Simulation summary

crystal	space group	system	method	remark	result	experiment
rock-salt AlN	-	at 10 GPa	AM05	-	atomic volume 8 Å³ per atom	AlN (P63mc) at ambient pressure: volume 10.43 Å³/atom (diffraction)
LuScSe₂O₆F₂	Pm	-	LC-ωPBE	doubtful: the cell and its end members may not have kept one structure	ScSeO₃F–LuSeO₃F mixing energy (P21/m endmembers as reference) 14.28 meV per atom	-
Ga5Sb3Se3	Pmm2	-	LDA	doubtful: the gap is so narrow that the bands may be crossed or inverted	computed band gap 0.0 eV	-
CuAu-ordered CuAlSe₂	-	-	rVV10	-	atomic volume 22 Å³ per atom	CuAlSe2 (I-42d): volume 21.54 Å³/atom (diffraction)
VTeSe	P2/m	-	PBEsol+SOC	-	DOS within ~0.4 eV of EF 0.801 states/eV per atom; highest spin moment of any atom 1.139 μB; maximum absolute site-resolved orbital moment m_orb 0.007 μB	-
Ca₃CoC₄	C2/m	-	PET-OMat-S (machine-learned potential)	doubtful: it relaxed to a cell whose proportions differ from the given one's by over 8%	incompressibility 70 GPa	-
Cu₂Al₃	I4/mmm	-	AM05+SOC	-	DOS within ~0.2 eV of EF 0.338 states/eV per atom	-
SbI3Br2Cl6	P-1	at 4.5 GPa	rVV10	-	computed lowest direct bandgap 0.437 eV	-
MnHfO₃	R3̄	-	B3PW91	-	computed band gap 5.1 eV	-
SbAsN₆	R3	+1.5% uniaxial strain along [11-20]	r²SCAN+D4	without LO-TO splitting	highest phonon wavenumber at q = 0 (without LO–TO splitting) 899 cm^-1	-
GeBi₂SeTe₃	R3m	+3.6% biaxial strain in the (11-20) plane, other dimensions held	r²SCAN+rVV10	-	mean distance to the closest neighbouring atom 2.973 Å; shortest center-to-vertex distance in the Ge coordination polyhedron 2.841 Å; maximum first-shell Ge–neighbour separation r_max 3.360 Å	-
CsCl-type ZrCo	-	-	TPSS	not the ground state	net spin moment 0.5 μ_B/atom	-
Cd₃HgS₂Se₂	R3m	+3.38% shear strain between [0001] and [11-20]	r²SCAN	without LO-TO splitting	highest phonon wavenumber at q = 0 (without LO–TO splitting) 280 cm^-1	-
KCuCl₂	I4̄2d	-	HSE06	-	computed lowest direct bandgap 3.054 eV	-
CoPt7	I4/mmm	-	HSE06	-	computed band gap 0.0 eV	-
BaSrCuSb₂	Cmc2₁	-	MACE-MPA-0 (machine-learned potential)	without LO-TO splitting	highest phonon wavenumber at q = 0 (without LO–TO splitting) 138 cm^-1	-
γ-MoC	P-6m2	+2% biaxial strain in the (0001) plane, other dimensions held	HSE06	-	min. optical phonon freq. at Γ (imag. as negative) 502.2 cm^-1	-
GaAl2BP4	R3m	-	HSE06	-	computed lowest direct bandgap 1.789 eV	-
Ti₂N	Pmmn	on the lattice of Mo2N	HSE06	-	computed band gap 0.0 eV	-
TaVSn₂	I4mm	-	PBEsol+DMFT	-	maximum PM-phase persistent d-shell moment 0.418 μB; largest instantaneous d-shell magnetic moment 1.886 μB; quasiparticle mass enhancement factor m*/mb 1.248	-
In₄AlP₄As	Imm2	-	PBEsol	-	harmonic mean of the directional hole effective masses 0.147 m_0; G_VRH 32.94 GPa; VRH Young's modulus 85.10 GPa; Poisson's ratio (Voigt–Reuss–Hill average) 0.292; Vickers hardness (empirical model) 4.974 GPa	-
MgCd₂O₃	P3m1	-	r²SCAN	-	atomic volume 15 Å³ per atom	-
BaAu₂SnS₂Se₂	C2	-	PET-OMAD-S (machine-learned potential)	without LO-TO splitting	highest phonon wavenumber at q = 0 (without LO–TO splitting) 313 cm^-1	-
ZnNiSb₂	P3̄m1	-	AM05	-	enthalpy of formation -0.2 eV atom⁻¹	-
SnGeSi₄	P3m1	-	TM	doubtful: the gap is so narrow that the bands may be crossed or inverted	computed lowest direct bandgap 0.368 eV	-
CaScCu₂Ga₂	P3̄m1	-	HISS	without LO-TO splitting	highest phonon wavenumber at q = 0 (without LO–TO splitting) 253 cm^-1	-
Rh	R3̄m	-	SOGGA	-	DOS within ~0.2 eV of EF 1.446 states/eV per atom; average vF 4.164 10⁵ m/s	-
KRbS	P6₃/mmc	-	PBEsol	-	min. optical phonon freq. at Γ (imag. as negative) 42.79 cm^-1; ε∞ (isotropic average) 3.862; directionally averaged long-wavelength refractive index 1.965	-
KAcTe₂	R3̄m	-	HSE06	-	computed band gap 2.6 eV	-
InGeSb	P6₃mc	-	PBEsol	-	DOS within ~0.2 eV of EF 0.438 states/eV per atom; G_VRH 18.83 GPa; VRH Young's modulus 49.35 GPa; elastic tensor component C11 63.69 GPa; elastic tensor component C12 33.92 GPa; elastic tensor component C13 32.56 GPa	-
SrPdCuGe₂	I4̄m2	-	r²SCAN	-	min. optical phonon freq. at Γ (imag. as negative) 41.90 cm^-1	-
La₂AsTe	P4/mmm	-	LDA	-	DOS within ~0.2 eV of EF 0.395 states/eV per atom; average vF 6.710 10⁵ m/s	-